HfZrS2Te2 (Pm), neutral H interstitial, 24-atom cell by DFT (LDA) -> average DOS within approximately ±0.4 eV of the Fermi level 0.314 states/eV per atom
Ag2 As2 Ba1 (I4/mmm, tetragonal), neutral As monovacancy, supercell of 25 atoms by DFT-PBE -> average DOS within approximately ±0.4 eV of the Fermi level 0.342 states/eV per atom
C3 Ta2 Zr1 (Pmmn, orthorhombic) by DFT (r2SCAN) -> average DOS within approximately ±0.4 eV of the Fermi level 0.276 states/eV per atom
Te (P3121, trigonal), (0001) face, 6.0 Å slab by DFT-PBE -> conduction band minimum below the vacuum level 5.42 eV [experimental value: Te (P3121): electron affinity = 4.44 eV (298 K)]
alpha-MoB2, (11-20) face, 7.6 Å slab by r²SCAN+rVV10 (remark: doubtful: it includes the strain energy of another functional's geometry) -> surface energy per unit area 2.60 J/m2
ordered Hg0.5Zn0.5S (P3m1, trigonal), (11-20) face, 5.9 Å slab by HSE06@PBE -> computed electronic band gap 2.79 eV
L10 CoPt (P4/mmm) by DFT (r2SCAN) -> average DOS within approximately ±0.4 eV of the Fermi level 0.829 states/eV per atom, spin polarization around the Fermi energy -67.96 %, maximum spin magnetic moment on a single atom 2.198 μ_B [experimental value: ordered moment = 1.7 μB (for Co, on a powder)]
In1 Ni2 Sb1 (Pmn21, orthorhombic) by DFT-PBEsol -> unit-cell parameter a 3.837 Å, unit-cell edge length b 6.116 Å, cell length c 5.469 Å, ρ 9.160 g/cc, average nearest-neighbor distance 2.561 Å, minimum atomic pair distance r_min 2.514 Å
S2 Sn1 (Fd-3m, cubic), neutral Sn monovacancy, supercell of 48 atoms by HSE06@PBE -> computed ε(lowest unoccupied) − ε(highest occupied) 0.964 eV, total magnetic moment per cell 1.997 μ_B, maximum spin magnetic moment on a single atom 0.322 μ_B
ordered Ga0.5Al0.5P (P-4m2, tetragonal), (100) face, 5.8 Å slab by DFT (LDA) -> average nearest-neighbor distance 2.322 Å, z_max − z_min of the slab's atomic positions 4.233 Å, minimum atomic pair distance r_min 2.303 Å
FeB-type YNi, (010) face, 6.1 Å slab by DFT-PBE -> average DOS within approximately ±0.2 eV of the Fermi level 0.713 states/eV per atom
Cd1 Te1 by PET-MAD-S 1.6+D3(BJ) (machine-learned potential) -> average volume per atom 34.5 Å^3/atom [experimental value: volume = 34.01 Å³/atom (diffraction)]
Mo1 O6 S3 W2 (Cmmm, orthorhombic) by DFT-PBEsol -> average volume per atom 18.2 Å^3/atom
Cl2 Li1 Na1 O8 (Amm2, orthorhombic), (010) face, 3.4 Å slab by DFT-PBE -> surface energy per unit area 0.13 J/m2
ordered SnS0.5Se1.5 (Pm, monoclinic) by HSE06@PBE -> computed smallest direct gap 1.341 eV
Pb2 S2 Se1 Sn1 (P3m1, trigonal), (11-20) face, 4.3 Å slab by SevenNet-0 (machine-learned potential) -> surface energy per unit area 0.12 J/m2